an optimally tuned hybrid (PBE-based) predicts that AgH7C5O2 in P21/c, No. 14 has a tuned share of exact exchange at short range of 34.0 % and a spread of the Wannier function that it's tuned on of 1.74 Å². r2SCAN meta-GGA gives a boron interstitial in Co6Al19 in C2/m, No. 12 a binding energy of one added B atom of -1.19 eV, a volume that one added B atom takes up of 1.0 Å³ and a change of the cell's net moment with one B atom added of 0.00 μB. r2SCAN meta-GGA predicts that NiPd3Si4 in P21/m, No. 11 has a density of 7.22 g/cm³, an energy above competing phases of 37 meV/atom, a cohesive energy of 4.93 eV/atom and a states at Fermi level of 0.26 per eV per atom. HSE06 hybrid DFT predicts that Ca5V3O13 in P63/m, No. 176 has a calculated band gap of 3.4 eV. r2SCAN+rVV10 predicts that Ga3Se4 in R-3m, No. 166 has a density of 5.83 g/cm³, an energy above competing phases of 145 meV/atom, a cohesive energy of 3.39 eV/atom and a states at Fermi level of 0.16 per eV per atom. r2SCAN+rVV10 predicts that AlGeO3 in P-31m, No. 162 has a shear modulus of 77 GPa and a Young's modulus of 196 GPa. a Pourbaix diagram (r2SCAN+rVV10, with tabulated energies of ions and oxides) predicts that Mg3CdS4 in R-3m (pH: 7) has a driving force to decompose in water at pH 7 and 1.23 V of 4.60 eV per atom, a share of its atoms other than O and H that dissolve or leave as gas at pH 7 and 1.23 V of 100 % and a volume of the solids with oxygen that it turns into at pH 7 and 1.23 V, over its own of 0.0. r2SCAN meta-GGA gives the (100) surface of Ti3Pd7 in C2/m a work function of 3.6 eV. r2SCAN meta-GGA predicts that the (311) PaTiTc2 surface in Fm-3m, No. 225 has a surface energy of 1.8 J/m². GW (G0W0@r2SCAN) predicts that wolframite indium niobate (start: r²SCAN) has a calculated band gap of 5.1 eV. r2SCAN meta-GGA predicts that the (211) beta-Mn-type W3Al2C surface has a work function of 4.2 eV. DFT (PBEsol) predicts that kusachiite (copper bismuth oxide) has a shear modulus of 28 GPa and a Young's modulus of 74 GPa.